DFT results

formula	space group	case	functional	remark	result	experiment
TaMn2Co3	Cmmm	(010) surface, 18.5 Å film	MACE-MPA-0 (machine-learned potential)	-	surface energy 2.08 J/m2	-
CaYRhGa (010)	Amm2	film 6.0 angstroms in thickness	BEEF-vdW	doubtful: it includes the strain energy of another functional's geometry	surface energy 0.98 J/m2	-
KYO2	P63/mmc	(11-20) surface, 6.9 Å film	HSE	-	calculated smallest direct gap 3.151 eV	-
Mg₂AgO₆I	R3	neutral interstitial Mg, 40-atom supercell, referenced to the pure elements	MS2	doubtful: it includes the strain energy of another functional's geometry	formation energy -2.67 eV	-
Ca₂Au₃InAl₄	P-4m2	neutral antisite In on the Au sublattice (5-fold site), 30-atom supercell, referenced to the pure elements	optB88-vdW	doubtful: it includes the strain energy of another functional's geometry	formation energy 1.66 eV	-
Ti₇Ni₆	R-3m	-	GGA-PBEsol	-	lowest optical phonon at the zone centre (negative if imaginary) 89.23 cm⁻¹	-
RbF₂	I4/mmm	Ba substitutional on Rb, site fraction 1/8	GGA-PBEsol	-	substitution energy -6.01 eV	-
Cs2SnCl2I2	I4/mmm	(100) surface, 11.1 Å film	PBEsol+D3	-	calculated smallest direct gap 2.058 eV	bulk Cs2SnCl2I2 (I4/mmm): optical gap = 2.62 eV
LaIr₂PdAl₄ (10-10)	R-3m	film 4.9 angstroms in thickness	r²SCAN	-	surface energy 1.47 J/m2	-
LiSrBi	P4/nmm	-	PET-OMAD-S (machine-learned potential)	-	shear modulus (Hill average) 21.42 GPa; Young's modulus (Hill average) 52.22 GPa; elastic constant C11 63.98 GPa; elastic constant C12 14.26 GPa; elastic constant C13 20.24 GPa; elastic constant C33 43.57 GPa	-
LaCuO3	R-3c	As substituting for Cu, 25% As	PBEsol+DMFT	-	largest lasting moment of a d shell in the paramagnet 0.535 μB; largest instantaneous moment of a d shell 0.974 μB	-
HfTiB₄ (100)	I-4m2	film 9.5 angstroms in thickness	HSE03	doubtful: it includes the strain energy of another functional's geometry	surface energy 3.89 J/m2	-